First-principles data

trigonal TaNb₂Si₃C₆ (space group #156) / PET-MAD-S 1.6 (machine-learned potential) / average volume per atom 12 Å³ per atom
cubic CH₄ (methane) (space group #217), at 2 GPa / PBEsol+D3(BJ) / average volume per atom 7 Å³ per atom
rhombohedral RbLaIn₂Cl₆ (space group #146), +1.6% biaxial strain in the (10-10) plane / PET-OMat-S (machine-learned potential) / average volume per atom 38 Å³ per atom
triclinic InGa₃Al₂P₂As₄ (space group #1) / r²SCAN / average volume per atom 23 Å³ per atom
hexagonal NiNbP₂ (space group #194) / HSE / average volume per atom 14 Å³ per atom [experimental value: NiNbP2 (Pnma): volume 13.78 Å³/atom (diffraction)]
tetragonal WRu₃Si₂ (space group #123) / HSE / average volume per atom 13 Å³ per atom
SnSi2 (space group Imma), at 1 GPa / r²SCAN / average volume per atom 24 Å³ per atom
TaSiP (space group P4/nmm) / rev-vdW-DF2 / average volume per atom 15 Å³ per atom
MgSbO3 (space group R-3) / r²SCAN / average volume per atom 12 Å³ per atom
YCuSi (space group P4/nmm) / LDA / average volume per atom 17 Å³ per atom [experimental value: YCuSi (P63/mmc): volume 18.49 Å³/atom (diffraction)]
cubic TiNi₂Pb (space group #225) / OFR2 / average volume per atom 14 Å³ per atom
trigonal AuI (gold(I) iodide) (space group #164) / r²SCAN+D3(BJ) / average volume per atom 31 Å³ per atom [experimental value: AuI (P42/ncm): volume 32.48 Å³/atom (diffraction)]
BeZn3SeTe3 (space group Cm) / vdW-DF3-opt1 / average volume per atom 25 Å³ per atom
tetragonal TiRh₂Ge₂ (space group #139), +1% biaxial strain in the (001) plane / GGA-PBEsol / average volume per atom 16 Å³ per atom
Ga7As4Sb3 (space group R3m), at 4 GPa / HSE / average volume per atom 24 Å³ per atom
orthorhombic Ag₂GeTe₂S (space group #36) / r²SCAN-L / average volume per atom 28 Å³ per atom